1. LiMgIn₂ (I4/mmm): r2SCAN ρ 5.06 g/cm^3, formation energy ΔEcp relative to the most competing phases 13 meV/atom, E_coh 2.27 eV atom⁻¹, total DOS at the Fermi energy 0.31 per eV per atom
2. Sb2O3 (Pccn): r²SCAN+rVV10 formation energy -1.45 eV atom⁻¹; vs experiment: formation enthalpy = -708.7 kJ/mol, or -1.469 eV/atom (298 K, assessed thermochemical value)
3. rock-salt lithium bromide: HSE06 calculated min. direct gap 6.21 eV; vs experiment: band gap = 7.95 eV (NaCl structure)
4. Hf₂Zr₂B₂Cl₃ (P-3m1): r²SCAN+rVV10 cell volume per atom 18.0 A^3/atom